formula, symmetry, system, experiment, method, remark, result
orthorhombic Cu3PSe2S2, "Pmn21, no. 31", -, -, Boltzmann equation in r2SCAN, -, "share of the lattice thermal conductivity that is tunnelling between modes at 300 K by the Boltzmann equation in r2SCAN 5.07 %; ratio of the lattice thermal conductivity in r2SCAN at 300 K in the best direction to that in the worst 1.37; lattice thermal conductivity in r2SCAN at 300 K in the worst direction 2.20 W/(m K); mean width of the phonons, as a share of their frequency, in r2SCAN at 300 K 3.5 %; mean lattice thermal conductivity at 300 K by the Boltzmann equation in r2SCAN 2.61 W/(m K)"
tetragonal OsGa3, "P42/mnm, no. 136", -, -, "r2SCAN+rVV10 with the gap of HSE06, with independent particles", -, highest principal long-wave refractive index 3.79; energy of the single oscillator that stands for its dispersion 3.5 eV
DyAl2, Fd-3m, -, -, r²SCAN, -, energy of formation -0.59 eV per atom
CaLa4Si3O13, P63, (12-30) surface, -, r²SCAN, perhaps lowered by a distortion, surface energy 1.29 J/m²
orthorhombic Ba3ZnO4, "Pnma, no. 62", -, -, r²SCAN, -, calculated band gap 2.16 eV
tetragonal LiTiGa6(211) surface, "P4/mmm, no. 123", -, -, r²SCAN, -, work function 4.12 eV
orthorhombic Sc3Sb2As, "Immm, no. 71", -, -, r²SCAN, -, net moment 0.00 μB per atom
PdTeBr2, P-1, -, -, r2SCAN+rVV10, -, net moment 0.00 μB per atom
monoclinic Sn5Te6, "C2/m, no. 12", temperature: 300, -, "Boltzmann equation in PET-MAD, on a structure that the potential relaxed and DFT didn't", -, "mean width of the phonons, as a share of their frequency, at 300 K by the Boltzmann equation in a learned potential 3.20 %; share of the heat-carrying phonons' scattering that is by four-phonon collisions at 300 K by the Boltzmann equation in a learned potential 12.0 %; free path beyond which half of the heat is carried at 300 K by the Boltzmann equation in a learned potential 13.3 nm"
ThCr2Si2-type BaCu2S2, -, -, BaCu2S2 (Pnma): volume 19.67 Å³/atom (diffraction), r²SCAN, -, volume 19.1 Å³ per atom
orthorhombic Si2ON2, "Cmc21, no. 36", -, -, HSE, -, lattice thermal conductivity along a at 300 K by the Boltzmann equation in HSE06 76.67 W/(m K); lattice thermal conductivity along b at 300 K by the Boltzmann equation in HSE06 98.58 W/(m K); lattice thermal conductivity along c at 300 K by the Boltzmann equation in HSE06 99.00 W/(m K); free path beyond which half of the heat is carried at 300 K by the Boltzmann equation in HSE06 229.5 nm; mean lattice thermal conductivity with one isotope of each element at 300 K by the Boltzmann equation in HSE06 92.89 W/(m K); share of the heat-carrying phonons' scattering that is by four-phonon collisions at 300 K by the Boltzmann equation in HSE06 5.4 %
Ca2Ru2O7, Fd-3m, -, -, "r2SCAN, by a search for non-collinear orders", -, net moment with spins free to turn 0.00 μB per formula unit
rhombohedral BaGa2Sb2O7, "R32, no. 155", -, -, "a learned potential, harmonic, on a structure that the potential relaxed and DFT didn't", -, lowest optical phonon at Γ (negative if imaginary) by a learned potential 21 cm⁻¹; highest phonon at Γ without the LO shift by a learned potential 925 cm⁻¹; lowest phonon among the waves that double the cell (negative if imaginary) by a learned potential 20 cm⁻¹; top of the phonon spectrum by a learned potential 947 cm⁻¹
WAlB MAB phase, -, -, -, r²SCAN, -, volume 11.5 Å³ per atom
monoclinic Er4CdS7(201) surface, "Cm, no. 8", -, -, r2SCAN+rVV10, -, surface energy 0.94 J/m²
Cu3MgV4O14, P1, temperature: 300, -, Boltzmann equation in PBEsol, -, "mean width of the phonons, as a share of their frequency, at 300 K by the Boltzmann equation in PBEsol 4.60 %; share of the lattice thermal conductivity that is tunnelling between modes at 300 K by the Boltzmann equation in PBEsol 37.86 %"
rhombohedral As8S3, "R-3m, no. 166", -, -, r2SCAN+D4, -, net moment 0.00 μB per atom
Ca2FeN2, C2/m, -, -, r²SCAN, -, energy of formation -0.90 eV per atom
orthorhombic GaSI, "Pca21, no. 29", -, -, r2SCAN+rVV10, without LO-TO splitting, top optical phonon 366 cm⁻¹
orthorhombic ScHfSi2(001) surface, "Amm2, no. 38", -, -, r²SCAN, -, surface energy 1.68 J/m²
monoclinic MnCoSi2, "P21, no. 4", -, -, r²SCAN, -, density 6.35 g/cm³; energy above competing phases 51 meV/atom; cohesive energy 4.69 eV/atom; states at Fermi level 0.30 per eV per atom
orthorhombic Sc2Pt, "Pnma, no. 62", -, -, "the Boltzmann equation for a metal (r2SCAN, scaled by Ziman's formula, with PBEsol's spin-orbit correction)", -, "phonon-limited resistivity at 77 K by Ziman's formula in r2SCAN, with any correction for spin-orbit coupling 31.68 μΩ cm"
trigonal Lu2O2(CN2), "P-3m1, no. 164", -, -, HSE, -, calculated band gap 5.16 eV
hexagonal Na2O2, "P-62m, no. 189", -, -, r2SCAN0, -, "electronic permittivity 2.23; lowest optical vibration at Γ 166 cm⁻¹; highest vibration at Γ, with the longitudinal shift 944 cm⁻¹"
orthorhombic LuAlSi, "Cmcm, no. 63", -, -, r²SCAN, -, volume 18.4 Å³ per atom
rhombohedral Ca3Sc4O9, "R32, no. 155", -, -, r²SCAN, -, density 3.57 g/cm³; energy above competing phases 87 meV/atom; cohesive energy 6.54 eV/atom
triclinic Gd3Y13O24, "P1, no. 1", -, -, HSE, -, calculated band gap 5.52 eV
orthorhombic La(CN2)F, "Cmcm, no. 63", -, -, BSE on r2SCAN, -, linear dichroism of the C K edge 16.60 Mb; depth of the C K edge's first peak under the conduction band by the Bethe-Salpeter equation 2.1 eV
tetragonal ordered Mg0.25Cd0.25Zn0.5S, "I-42m, no. 121", -, -, HSE, -, calculated band gap 3.21 eV
trirutile Cr2WO6, -, -, -, r2SCAN+U+rVV10, -, calculated least direct gap 1.98 eV
orthorhombic Sc2TeO6, "P212121, no. 19", -, -, DD-RSH-CAM with spin-orbit coupling, -, calculated band gap 6.76 eV
tetragonal ZnAl2GeN4, "I-42m, no. 121", -, -, r²SCAN, -, lattice thermal conductivity along a at 300 K by the Boltzmann equation in r2SCAN 81.85 W/(m K); lattice thermal conductivity along b at 300 K by the Boltzmann equation in r2SCAN 81.85 W/(m K); lattice thermal conductivity along c at 300 K by the Boltzmann equation in r2SCAN 73.60 W/(m K); free path beyond which half of the heat is carried at 300 K by the Boltzmann equation in r2SCAN 332.6 nm; mean lattice thermal conductivity with one isotope of each element at 300 K by the Boltzmann equation in r2SCAN 86.66 W/(m K); share of the heat-carrying phonons' scattering that is by four-phonon collisions at 300 K by the Boltzmann equation in r2SCAN 2.6 %